DFT results

triclinic C$_{13}$H$_{15}$ClMoO$_{3}$ (P-1)
functional: r2SCAN+rVV10
nearest-neighbour H–C distance: 1.09 Å
nearest-neighbour C–O distance: 1.15 Å
C–C nearest-neighbor distance: 1.42 Å
nearest-neighbour Mo–C distance: 1.97 Å
nearest-neighbour Mo–Cl distance: 2.52 Å

rhombohedral LiRh(CO$_{3}$)$_{2}$ (R-3)
functional: r2SCAN meta-GGA
nearest-neighbour C–O distance: 1.28 Å
nearest-neighbour Rh–O distance: 2.04 Å
nearest-neighbour Li–O distance: 2.13 Å

hexagonal Nb$_{2}$RuZn$_{3}$ (P6$_{3}$/mmc)
functional: r2SCAN meta-GGA
reflectivity (450 nm): 60 %
reflectivity (550 nm): 59 %
reflectivity (633 nm): 59 %
reflectivity (650 nm): 60 %

monoclinic AmI$_{2}$·2H$_{2}$O (C2/c)
functional: HSE06 hybrid DFT
calculated lowest direct bandgap: 2.49 eV
bandgap calculated with spin–orbit coupling (SOC): 1.87 eV

orthorhombic Zr$_{6}$CoNi (Amm2)
functional: r2SCAN meta-GGA
average Bader volume of Zr: 19.5 Å^3
average Bader volume of Co: 20.6 Å^3
average Bader volume of Ni: 20.6 Å^3

monoclinic Sr$_{2}$RhAu (P2$_{1}$/m)
functional: r2SCAN meta-GGA
elastic stiffness constant C$_{46}$: -0.3 GPa

tetragonal Tl$_{2}$CaFeF$_{6}$ (I4/mmm)
functional: r2SCAN+U
nearest-neighbour Fe–F distance: 2.01 Å
nearest-neighbour Ca–F distance: 2.23 Å
nearest-neighbour Tl–F distance: 3.04 Å

CaPt2Zn4 (P42/mnm)
functional: r2SCAN meta-GGA
volume per atom: 17 Å³/atom

tetragonal V$_{2}$MoGe (P4$_{2}$/mmc)
functional: r2SCAN meta-GGA
average Bader volume of V: 11.4 Å^3
average Bader volume of Mo: 15.8 Å^3
average Bader volume of Ge: 17.0 Å^3

cubic NbMnRuSn (F-43m)
functional: r2SCAN meta-GGA
Θ$_{CW}$: -552 K

filled skutterudite PrRu₄As₁₂
functional: r2SCAN meta-GGA
EFG asymmetry parameter η at the As site: 0.46
absolute value of eQV_zz/h at the arsenic nucleus: 106 MHz
maximum arsenic nuclear quadrupole resonance (NQR) frequency: 55.0 MHz

tetragonal CaYb$_{2}$SbBr$_{3}$ (P4/mmm)
functional: r2SCAN+rVV10
absolute value of eQV_zz/h at the antimony nucleus: 0.066 MHz
maximum antimony nuclear quadrupole resonance (NQR) frequency: 0.020 MHz

monoclinic Ca$_{2}$NbMoO$_{6}$ (C2/m)
functional: r2SCAN+U
electron effective mass perpendicular to the bc plane: 0.69 m_0
effective electron mass in the b direction: 1.2 m_0
effective mass of electrons along the crystallographic c axis: 1.2 m_0

tetragonal ordered Ba$_{0.75}$Sr$_{0.25}$B$_{6}$ (P4/mmm)
functional: r2SCAN meta-GGA
L* value: 63
a* value: 0.00
color parameter b*: 1
CIE 1976 a,b chroma: 1

double perovskite La₂ZnIrO₆
functional: HSE06 hybrid DFT
highest Ir on-site moment magnitude within atom-centered spheres: 0.51 μ_B
observed: ordered moment 0.87 μB (monoclinic double perovskite, for Ir, 1.8 K, neutron powder diffraction)

rhombohedral CuAuSbTe (R-3m)
functional: r2SCAN meta-GGA
DOS at E$_{F}$: 0.47 per eV per atom

Tl3SbSe3 (P213)
functional: r2SCAN+rVV10
elastic stiffness constant C$_{11}$: 45.0 GPa
elastic stiffness constant C$_{12}$: 14.3 GPa
elastic stiffness constant C$_{44}$: 8.1 GPa

Y2MnCuC (P4/mmm)
functional: r2SCAN with spin–orbit coupling
m$_{orb}$(Cu) for M ∥ c: -0.008 μ_B
m$_{L}$(Cu) with spins along the a direction: -0.004 μ_B

rhombohedral Th$_{2}$H$_{2}$SeS$_{2}$ (R-3m)
functional: r2SCAN with spin–orbit coupling
valence-band spin splitting: 0.00 meV
valence-band spin-splitting coefficient α: 0.00 eV Å
CB spin splitting: 0.00 meV
linear spin-splitting coefficient of the conduction band: 0.00 eV Å

NaYPuBr6 (P-31c)
functional: r2SCAN+rVV10
electron effective mass: 1.20 m_0

rhombohedral YRu$_{3}$Si$_{7}$ (R-3c)
functional: r2SCAN meta-GGA
reflectivity (450 nm): 47 %
reflectivity (550 nm): 44 %
reflectivity (633 nm): 42 %
reflectivity (650 nm): 40 %

rhombohedral Nb$_{2}$Mn$_{3}$Ni (R-3m)
functional: r2SCAN meta-GGA
magnetic moment: 0.0 μ_B/atom

orthorhombic Ni$_{4}$Al (Imma)
functional: r2SCAN meta-GGA
Ni 3d partial density of states at the Fermi level per eV per Ni atom: 0.65
Al 3p partial density of states at the Fermi level per eV per Al atom: 0.16

orthorhombic Zr$_{3}$SnO (Cmcm)
functional: r2SCAN meta-GGA
volume-normalised absorption cross-section of a small spherical particle in water over 400–700 nm: 16 μm²/μm³
volume-normalised absorption cross-section of a small spherical particle in water over 700–1350 nm: 5.8 μm²/μm³